Computed values

[r2SCAN+rVV10] PdCs₃F₅ (space group P4/mbm, #127): compression modulus = 29 GPa
[DFT-r2SCAN] W₂InLiO₈ (space group C2/c, #15): compression modulus = 101 GPa
[DFT-r2SCAN] TaSc₂C₂ (space group C2/c, #15): compression modulus = 149 GPa
[r2SCAN+U] Ni₅S₄O₁₂Br₂ (space group P1̄, #2): compression modulus = 65 GPa
[r2SCAN+U] weberite-type Ca₂Sb₂O₇: compression modulus = 156 GPa [experiment: bulk modulus = 154.6 GPa (295 K, high-pressure X-ray diffraction to 9.23 GPa)]
[DFT-r2SCAN] SrPt3O6 (space group Cmmm): compression modulus = 201 GPa
[r2SCAN+U] Ga₂Mn₃O₈ (space group C2/m, #12): compression modulus = 134 GPa
[r2SCAN+rVV10] Zr₂HfSe₆ (space group P3̄m1, #164): compression modulus = 35 GPa
[DFT-r2SCAN] Cu2ZnGeTe4 (space group I-42m): compression modulus = 54 GPa
[DFT-r2SCAN] SnCoLa₄ (space group C2/m, #12): compression modulus = 41 GPa
[DFT-r2SCAN] SnZr₃O (space group Cmcm, #63): compression modulus = 145 GPa
[r2SCAN+rVV10] W₄ZrO₁₂ (space group P2₁/c, #14): compression modulus = 164 GPa
[DFT-r2SCAN] Ni₃MnGe₂ (space group P6₃/mmc, #194): compression modulus = 150 GPa
[DFT-r2SCAN] MgAg2Hg (space group I-4m2): compression modulus = 80 GPa
[DFT-r2SCAN] Ge₅Te₆ (space group R3̄m, #166): compression modulus = 32 GPa
[r2SCAN+U] Cu3Mo2O9 (space group P-1): compression modulus = 40 GPa